DFT results

Ar (Pm-3n) (at 3 GPa) was studied in r²SCAN+D3(BJ), where its cell volume per atom equals 28.0 Å³/atom.

Within r²SCAN+rVV10, TaCuAl (P-62m, no. 189) is found to have a cell volume per atom of 14.6 Å³/atom.

MgLaAg2Ga2 (P-3m1, no. 164) was studied in DFT-PBEsol, where its cell volume per atom equals 20.5 Å³/atom.

RbLiZnF6 (P312, no. 149) (+1.5% uniaxial deformation along [0001]) was studied in DFT-PBEsol, where its cell volume per atom equals 15.6 Å³/atom.

Within DFT-PBEsol, TiZn (P4/nmm, no. 129) is found to have a cell volume per atom of 15.0 Å³/atom.

SnGe7Si4 (P3m1) was studied in GFN1-xTB (tight binding), where its cell volume per atom equals 24.1 Å³/atom.

Within r²SCAN+D3(BJ), HgI2 (Cmc21, no. 36) (P = 0.5 GPa) is found to have a cell volume per atom of 38.4 Å³/atom. In the lab, HgI2 (Cmc21) at ambient pressure shows a volume of 40.75 Å³/atom (diffraction).

Within DFT-PBEsol, Li4SrP2 (R-3m, no. 166) is found to have a cell volume per atom of 17.3 Å³/atom.

Within PET-OMat-S (machine-learned potential), Ga3AlSb3N (Pmm2) is found to have a cell volume per atom of 23.8 Å³/atom.

Y2NiPtC (P4/mmm, no. 123) was studied in MACE-MPA-0 (machine-learned potential), where its cell volume per atom equals 17.9 Å³/atom.

NaKHgTe (F-43m, no. 216) was studied in DFT-PBEsol, where its cell volume per atom equals 30.4 Å³/atom.

AlB4N5 (I-4) (at 2 GPa) was studied in GFN1-xTB (tight binding), where its cell volume per atom equals 6.8 Å³/atom.

LiO8 (C2, no. 5) was studied in DFT-r2SCAN, where its cell volume per atom equals 10.1 Å³/atom.

Within DFT-PBEsol, HfZr3O8 (Pmm2) is found to have a cell volume per atom of 20.9 Å³/atom.

Within rigid-ion Morse (force field), tialite (Al2TiO5) (-1.2% uniaxial deformation along [010]) (remark: doubtful: it relaxed to a cell whose proportions differ from the given one's by over 8%) is found to have a cell volume per atom of 10.2 Å³/atom.

Cu2HgSiSeTe3 (Cm) was studied in DFT (LDA), where its cell volume per atom equals 25.6 Å³/atom.

Within PET-OMAD-S+D3(BJ) (machine-learned potential), Sc2SSe2 (R-3m, no. 166) is found to have a cell volume per atom of 20.6 Å³/atom.

Within DFT-PBEsol, La2Se3 (P21/m) is found to have a cell volume per atom of 31.5 Å³/atom.

Within GFN1-xTB (tight binding), In2Al2AsP3 (P3m1, no. 156) is found to have a cell volume per atom of 23.7 Å³/atom.

ZnInAlSe4 (I-4, no. 82) was studied in MS1, where its cell volume per atom equals 26.5 Å³/atom.

Cs2ZrBr5Cl (Cm) was studied in PET-OMAD-S (machine-learned potential), where its cell volume per atom equals 33.9 Å³/atom.

CdHg2Se3 (Cmc21, no. 36) was studied in r²SCAN+D4, where its cell volume per atom equals 29.0 Å³/atom.

Ni8B3C (P422, no. 89) was studied in SevenNet-l3i5 (machine-learned potential), where its cell volume per atom equals 8.7 Å³/atom.

Within DFT-HSE06, Li2PtH4 (I4/mmm, no. 139) is found to have a cell volume per atom of 9.4 Å³/atom.